Simulation summary

compound; symmetry; system; experimental value; method; remark; result
SnWO5; C2, no. 5; +2% uniaxial strain along [010]; -; MACE-MPA-0 (machine-learned potential); -; "energy relative to the unstrained cell 2.046 meV/atom; uniaxial stress, positive in tension 2.615 GPa"
BaScCuSe3; Cmcm, no. 63; +3% uniaxial strain along [100], other dimensions held; -; HSE06; -; theoretical band gap 1.6 eV
Hf4BP3; Pm-3m; at 1.5 GPa; -; PBEsol; -; density of states within about 0.2 eV of the Fermi level 0.356 states/eV per atom
CdSr2PtO5; Immm; -; -; LDA; -; formation energy -1.9 eV per atom
NaCl-type InAs; -; at 1 GPa; -; LAK; -; "density of states within about 0.2 eV of the Fermi level 0.556 states/eV per atom; mean Fermi velocity 7.381 10⁵ m/s"
ZrO2; C2/m, no. 12; -; ZrO2 (monoclinic, P21/c): smallest direct gap = 5.3 eV (electron energy loss spectroscopy); HSE06@PBE; -; theoretical smallest direct gap 6.660 eV
Ni3AlZn2Ga; C2/m, no. 12; -1.6% biaxial strain in the (010) plane; -; PET-OMAD-S (machine-learned potential); -; "energy relative to the unstrained cell 5.864 meV/atom; mean in-plane stress, positive in tension -4.741 GPa"
NbCu2CoAl2; Pmma, no. 51; -; -; SevenNet-0 (machine-learned potential); without LO-TO splitting; highest zone-center phonon frequency 299 cm⁻¹
AuAg; Pm-3m, no. 221; -; -; HSE06; -; "density of states within about 0.2 eV of the Fermi level 0.236 states/eV per atom; mean Fermi velocity 15.62 10⁵ m/s"
CoPt3; Pm-3m; -; -; AM05; -; theoretical band gap 0.0 eV
wurtzite InN; P63mc; -; InN (F-43m): highest zone-centre phonon = 457 cm⁻¹ (film, Raman scattering); PET-OMat-S (machine-learned potential); without LO-TO splitting; highest zone-center phonon frequency 536 cm⁻¹
Ti4MoGeSi2; Imm2; +1.2% biaxial strain in the (001) plane; -; PBEsol; -; "density of states within about 0.2 eV of the Fermi level 0.625 states/eV per atom; energy relative to the unstrained cell 2.254 meV/atom; mean in-plane stress, positive in tension 2.047 GPa"
Fe2AuCo2NiGa2; P-4m2; -; -; AM05+SOC; -; "density of states within about 0.2 eV of the Fermi level 0.782 states/eV per atom; largest spin moment on one atom 2.651 μB; largest orbital moment on one atom, in size 0.058 μB"
Al4CO4; Cmc2_1, no. 36; -; volume = 12.46 Å³/atom (diffraction); HSE06; -; volume 12 Å³ per atom
HfTiSe2Te2; P-3m1, no. 164; -; -; rev-vdW-DF2; -; volume 25 Å³ per atom
Hf2ZrN2; R3m, no. 160; -; -; LDA; -; formation energy -1.8 eV per atom
BaTlO6I; P312, no. 149; -; -; PBEsol; doubtful; hole mass (harmonic mean over directions) 5.537 m_e
Co4CuAl5; R-3m, no. 166; +1% biaxial strain in the (0001) plane; -; EAM (force field); -; "energy relative to the unstrained cell 1.814 meV/atom; mean in-plane stress, positive in tension 2.147 GPa"
CsScS2; R-3m, no. 166; -; -; r²SCAN; -; hole mass (harmonic mean over directions) 0.540 m_e
KRb5Au2Br4; C2/m, no. 12; -; -; LDA; -; theoretical smallest direct gap 3.100 eV
AlB6N7; R3; -; -; PBEsol; doubtful; hole mass (harmonic mean over directions) 2.016 m_e
U4ReOsAl6; P-3m1, no. 164; +3% uniaxial strain along [0001]; -; LDA; -; net magnetic moment 0.5 μB per atom
Na2H16SO12; P-1, no. 2; -; -; HSE06+D3; -; "lattice constant a 7.871 Å; lattice constant b 8.064 Å; lattice constant c 8.215 Å; density 1.833 g/cm³; mean distance to the nearest neighbour 1.145 Å; shortest distance from Na to its first shell of neighbours 2.327 Å"
LiNiI4; P2/m, no. 10; -; -; r2SCAN+rVV10; -; net magnetic moment 0.2 μB per atom